DFT results

## tetragonal SrPdF4 in I4/mcm, tetragonal, Pb_Sr defect, 1 in 4
N12 results
calculated widest DOS gap near the Fermi level EF: 2.673 eV
calculated energy gap between occupied and unoccupied states: 1.169 eV

## cubic Fr2KFeF6 in Fm-3m, cubic, Ag_K defect, 1 in 4
DFT-HSE06 results
calculated widest DOS gap near the Fermi level EF: 4.095 eV
calculated energy gap between occupied and unoccupied states: 4.095 eV
net spin magnetization integrated over the cell: 20 μB
highest spin moment of any atom: 4.347 μB

## triclinic Cd3ZnS3Te in P1, triclinic
HISS results
calculated widest DOS gap near the Fermi level EF: 1.803 eV
calculated energy gap between occupied and unoccupied states: 1.803 eV

## Al2TaNbO8 in Cm, N substituting for O (site 8 of 8), 6.25% N
GW (G0W0 from r2SCAN) results
calculated widest DOS gap near the Fermi level EF: 2.697 eV
calculated energy gap between occupied and unoccupied states: 2.697 eV

## trigonal InAl5P3Sb3 in P3m1, trigonal, Zn_In defect, 1 in 4
DFT-HSE06 results
calculated widest DOS gap near the Fermi level EF: 0.237 eV
calculated energy gap between occupied and unoccupied states: 0.000 eV

## monoclinic InAl4PAs4 in Cm, monoclinic, Se_P defect, 1 in 5
TM results
calculated widest DOS gap near the Fermi level EF: 1.374 eV
calculated energy gap between occupied and unoccupied states: 0.000 eV

## monoclinic ordered PbS0.625Se0.375 in Pm, monoclinic, neutral Vac_Pb defect (site 1 of 8), 32-atom cell
WC results
calculated widest DOS gap near the Fermi level EF: 0.455 eV
calculated energy gap between occupied and unoccupied states: 0.000 eV

## monoclinic ordered In0.4Al0.6N in C2, monoclinic
vdW-DF2 results
calculated widest DOS gap near the Fermi level EF: 1.937 eV
calculated energy gap between occupied and unoccupied states: 1.937 eV

## monoclinic ordered In0.375Al0.625N in Cm, monoclinic, Sc_In defect (site 3 of 3), 1 in 9
DFT-HSE06 results
calculated widest DOS gap near the Fermi level EF: 3.103 eV
calculated energy gap between occupied and unoccupied states: 3.103 eV

## CdZnSi2P4 in I-4, Au substituting for Cd, 1 in 5
GAM results
calculated widest DOS gap near the Fermi level EF: 1.444 eV
calculated energy gap between occupied and unoccupied states: 0.000 eV

## monoclinic CoC14N2H18O5 in Pm, monoclinic
DFT-HSE06 results
calculated widest DOS gap near the Fermi level EF: 3.115 eV
calculated energy gap between occupied and unoccupied states: 3.115 eV
highest spin moment of any atom: 2.712 μB

## triclinic Pb2Se5 in P1, triclinic
r2SCANh results
calculated widest DOS gap near the Fermi level EF: 0.829 eV
calculated energy gap between occupied and unoccupied states: 0.829 eV

## tetragonal Pb3SnSeTe3 in P4mm, tetragonal, Bi_Te defect (next to 6 Pb), 1 in 12
mBEEF results
calculated widest DOS gap near the Fermi level EF: 0.347 eV
calculated energy gap between occupied and unoccupied states: 0.000 eV

## monoclinic CdSn3Zn2O6 in Pm, monoclinic, Cl_O defect (site 3 of 6), 1 in 12
r2SCAN+D3(BJ) results
calculated widest DOS gap near the Fermi level EF: 0.457 eV
calculated energy gap between occupied and unoccupied states: 0.000 eV

## cubic MgO (magnesia) in Fm-3m, cubic, Nb_Mg defect, 6.25% Nb
DFT-HSE06 results
calculated widest DOS gap near the Fermi level EF: 4.215 eV
calculated energy gap between occupied and unoccupied states: 1.983 eV
net spin magnetization integrated over the cell: 3 μB
highest spin moment of any atom: 1.689 μB
experimental value: undoped MgO (rock salt, Fm-3m): band gap = 7.7 eV

## trigonal ordered In0.625Ga0.375As in P3m1, trigonal
r2SCANh results
calculated widest DOS gap near the Fermi level EF: 0.620 eV
calculated energy gap between occupied and unoccupied states: 0.620 eV

## CuSiO3 in Pmma, Ti substituting for Si, 25% Ti
r2SCAN+D3(BJ) results
remark: not the ground state
calculated widest DOS gap near the Fermi level EF: 1.333 eV
calculated energy gap between occupied and unoccupied states: 1.333 eV
experimental value: undoped CuSiO3 (dehydrated dioptase, R-3): band gap = 3.52 eV (powder, 300 K, UV-VIS reflectance)

## In4P3Sb in Pmm2
DFT-HSE06 results
calculated widest DOS gap near the Fermi level EF: 0.553 eV
calculated energy gap between occupied and unoccupied states: 0.553 eV

## Mg3Al2Se6 in R3, Cu substituting for Mg, 1 in 9
DFT-HSE06 results
calculated widest DOS gap near the Fermi level EF: 1.882 eV
calculated energy gap between occupied and unoccupied states: 1.231 eV
net spin magnetization integrated over the cell: 1 μB
highest spin moment of any atom: 0.320 μB

## CaCr2Se4 in P2/m, S substituting for Se (4-fold site), 1 in 16
DFT-HSE06 results
calculated widest DOS gap near the Fermi level EF: 1.054 eV
calculated energy gap between occupied and unoccupied states: 1.054 eV
net spin magnetization integrated over the cell: 24 μB
highest spin moment of any atom: 3.184 μB

## MgCd2Zn5O8 in Pm
r2SCAN+rVV10 results
calculated widest DOS gap near the Fermi level EF: 0.689 eV
calculated energy gap between occupied and unoccupied states: 0.689 eV

## Cd7S5Se2 in I-4m2
DFT (LDA) results
calculated widest DOS gap near the Fermi level EF: 0.559 eV
calculated energy gap between occupied and unoccupied states: 0.559 eV

## orthorhombic Cd2Zn2S3Se in Amm2, orthorhombic, P_S defect (site 2 of 2), 1 in 12
DFT (LDA) results
calculated widest DOS gap near the Fermi level EF: 0.829 eV
calculated energy gap between occupied and unoccupied states: 0.000 eV

## orthorhombic Zn2TiO4 (zinc orthotitanate) in Imma, orthorhombic, neutral Vac_Ti defect, 28-atom cell
DD-RSH-CAM results
remark: doubtful
calculated widest DOS gap near the Fermi level EF: 0.995 eV
experimental value: undoped Zn2TiO4 (cubic inverse spinel, Fd-3m): optical gap = 3.44 eV (direct Tauc plot, phase assigned within multiphase powder, diffuse reflectance Tauc plot)